First-principles data

PBEsol gives NaInO₂ (R3̄m, no. 166) a calculated minimum direct band gap of 2.097 eV. As measured, it has a band gap of 3.9 eV (powder).

GW (G₀W₀@PBE) gives cubic ZnS (under 1.5 GPa pressure) a calculated minimum direct band gap of 3.454 eV. Measurements on ZnS (sphalerite, F-43m) at ambient pressure find a band gap of 3.6 eV.

HSE06 gives antifluorite Li₂Te (Fm3̄m, no. 225) (under 3 GPa pressure) a calculated minimum direct band gap of 4.395 eV.

HSE06@PBE gives ordered Mg₀.₅Zn₀.₅Se (R3m, no. 160) a calculated minimum direct band gap of 2.635 eV.

GW (G₀W₀@LDA) predicts that 1T-SnS₂ (under biaxial strain of -1% in the (0001) plane) has a calculated minimum direct band gap of 2.648 eV. In the lab, unstrained SnS2 (P-3m1) shows a smallest direct gap of 2.88 eV (optical measurement).

LDA gives Rb₃Sb (P6₃/mmc, no. 194) (in the K₃Sb lattice) (remark: doubtful: the gap is so narrow that the bands may be crossed or inverted) a calculated minimum direct band gap of 0.404 eV. Measurements on Rb3Sb (cubic, Li3Bi type, Fm-3m) find a band gap of 1.0 eV (p-type).

HSE06@PBE predicts that 2H-SiC (P63mc) (+4.5% biaxial strain in the (10-10) plane) has a calculated minimum direct band gap of 4.864 eV. Measurements on unstrained SiC (cubic, F-43m) find a smallest direct gap of 6.0 eV (300 K).

PBEsol predicts that zinc blende BeS (F4̄3m, no. 216) has a calculated minimum direct band gap of 5.516 eV.

revPBE predicts that B4C3 (R-3m) has a calculated minimum direct band gap of 2.343 eV.

HSE06 gives Sc₂GaN₃ (P3̄m1, no. 164) a calculated minimum direct band gap of 3.223 eV.

PBEsol predicts that KYS₂ (R3̄m, no. 166) has a calculated minimum direct band gap of 2.874 eV.

PBE predicts that GaAs (uniaxially strained by -2.4% along [110]) has a calculated minimum direct band gap of 0.304 eV. In the lab, unstrained GaAs (cubic, F-43m) shows a band gap of 1.42 eV (direct).

mBJ gives SrGaGeH (P3m1, no. 156) (under biaxial strain of +1% in the (0001) plane) a calculated minimum direct band gap of 1.072 eV.

PBE0@PBE predicts that B₂PSb (R3m, no. 160) (uniaxially strained by -3% along [0001]) has a calculated minimum direct band gap of 2.861 eV.

GW (G₀W₀@LDA) gives AlSb a calculated minimum direct band gap of 2.081 eV. When AlSb (F-43m) is measured, the smallest direct gap is 2.3 eV (zincblende, 295 K, critical point E0, electroreflectance).

HSE06@PBE gives wurtzite MgSe (P6₃mc, no. 186) a calculated minimum direct band gap of 3.562 eV. In the lab, MgSe (zinc blende, F-43m) shows a band gap of 4.05 eV (300 K).